When an Ag atom occupying a Mg lattice site in C15 Mg2La (sublattice concentration 1/16) is calculated with GGA-PBEsol, the ΔE_sub is -0.33 eV.
We ran PET-OMAD-S (machine-learned potential) on LiAg3 [Fm-3m] (remark: doubtful: the cell and its end members may not have kept one structure) and found that its mixing energy relative to Li and Ag in the Im-3m structure is -131.0 meV atom⁻¹.
We ran GGA-PBE on In2GaAl2Sb5 [Imm2] and found that its bulk modulus is 42 GPa.
When a neutral O vacancy in paratellurite (tellurium(IV) oxide) (cell size N_atoms = 24) is calculated with rSCAN, the computed largest gap near EF is 1.815 eV and the computed energy separation between the highest filled and lowest empty states is 1.815 eV. When TeO2 (P41212) is measured, the optical gap is 3.69 eV (from a Tauc plot for an indirect gap, at room temperature, by diffuse reflectance, on a powder).
When a (11-20) slab of copper gallium ditelluride (CuGaTe2) [R-3m] (d_slab = 6.1 Å) is calculated with r²SCAN (remark: doubtful: it includes the strain energy of another functional's geometry), the surface formation energy is 0.47 J m⁻².
We ran r²SCAN on IrCuAl4 [I422] (remark: doubtful) and found that its electronic density of states near the Fermi level (within about 0.2 eV) is 0.322 states/eV per atom.
We ran r²SCAN+rVV10 on an ultrathin sheet of bismuth tellurium iodide (BiTeI) [P3m1] (3-layer-thick film) (remark: doubtful) and found that its IP is 4.95 eV.
We ran PBE+D3 on a N atom occupying a C lattice site (4-fold site) in InAl3C3 [P-6m2] (dopant: N, 16.7%) and found that its electronic density of states near the Fermi level (within about 0.4 eV) is 0.230 states/eV per atom.
We ran GGA-PBEsol on the Pt2Mo-type MoNi2 (1 1 0) surface (d_slab = 10.5 Å) and found that its electronic density of states near the Fermi level (within about 0.2 eV) is 0.856 states/eV per atom.
When a neutral P vacancy in In2Al2As3P [Fmm2] (40 atoms per supercell, pure elements as reference) is calculated with PBE+D3 (remark: doubtful: it includes the strain energy of another functional's geometry), the energy of formation is 3.17 eV.
When CdSb-type zinc monoarsenide is calculated with rev-vdW-DF2, the computed smallest direct gap is 0.565 eV.
When the NaLaCd4P4 (1 0 0) surface [P2/m] (d_slab = 7.0 Å) is calculated with GGA-PBEsol, the IP is 4.33 eV.